Calculated properties

LDA gives NaZn<sub>2</sub>In<sub>2</sub> (I4/mmm, No. 139) a volume of 20.8 Å^3/atom.
PET-OMat-S (machine-learned potential) gives bismuth antimonide (BiSb) (R3m, No. 160) a volume of 34.3 Å^3/atom.
PET-OMat-S (machine-learned potential) gives ordered Pb<sub>3</sub>SnSe<sub>1.5</sub>Te<sub>2.5</sub> (Amm2, No. 38) (under biaxial strain of +0.5% in the (001) plane) a volume of 33.1 Å^3/atom.
SevenNet-l3i5 (machine-learned potential) gives ordered In<sub>1.5</sub>Al<sub>0.5</sub>O<sub>3</sub> (R3, No. 146) (under biaxial strain of +0.8% in the (0001) plane) a volume of 12.1 Å^3/atom.
SevenNet-0+D3(BJ) (machine-learned potential) gives BaAl2ZrO6 (R32) a volume of 10.9 Å^3/atom.
Tersoff (force field) gives Ge<sub>13</sub>Si (R3m, No. 160) (under biaxial strain of -1.5% in the (10-10) plane) a volume of 21.9 Å^3/atom.
PBE gives gamma-copper iodide (F-43m, No. 216) a volume of 28.1 Å^3/atom. Measurements on it find a volume of 27.74 Å³/atom (diffraction).
PBEsol predicts that antiperovskite Mn<sub>3</sub>PdN (spin-paired calculation) has a volume of 10.4 Å^3/atom. Experimentally, Mn3PdN (Pm-3m) has a volume of 12.60 Å³/atom (diffraction).